DFT results

EAM (force field) predicts that Ti2MoWAg6Al6 in Fmmm has a bulk modulus of 96 GPa.
HSE06 predicts that a neutral oxygen vacancy (Vac_O) (3-fold site) in rhombohedral BaO8S2V in R-3 (36-atom cell, from the pure elements) has a formation energy of 3.01 eV.
PET-OMat-S (machine-learned potential) predicts that rhombohedral BaCoLa2 in R3m (remark: without LO-TO splitting) has a highest zone-center phonon frequency of 145 cm-1.
LDA predicts that a (010)-oriented surface of monoclinic HfMg3N6Ti2 in C2/m (13.8 Å film) has an electron affinity of 4.11 eV.
HSE06+D3(BJ) predicts that triclinic BiHg7O8 in P1 (middle pair) has a calculated widest gap near the Fermi level of 1.346 eV and a calculated gap between filled and empty levels of 1.346 eV.
HSE06+D3(BJ) gives an ultrathin sheet of monoclinic ReS3SeW in Cm (1 layer) a calculated band gap of 0.00 eV.
r²SCAN gives tin substituting for arsenic (SnAs) in rhombohedral AsO3Sc in R3m (1 in 7) (remark: doubtful: two programs disagree under PBEsol) a largest spin moment on one atom of 0.383 μB.
HSE12s gives triclinic Ag3GaSr3Zn7 in P1 (close pair) a density of states within about 0.4 eV of the Fermi level of 0.378 states/eV per atom.
HSE06 predicts that orthorhombic Ge2N2O in Cmc2_1 has a volume of 13.9 Å³/atom. When it is measured, the volume is 13.68 Å³/atom (diffraction).
r²SCAN gives NiAgAl2 in P4/mmm a density of states within about 0.4 eV of the Fermi level of 0.261 states/eV per atom.
HSEsol predicts that a (10-10)-oriented surface of trigonal Ba2S3Sr in P-3m1 (3.8 Å film) has a calculated smallest direct gap of 2.221 eV.
HSE06 gives a (001)-oriented surface of orthorhombic Ag2IrZn8 in Immm (5.7 Å film) a calculated band gap of 0.00 eV.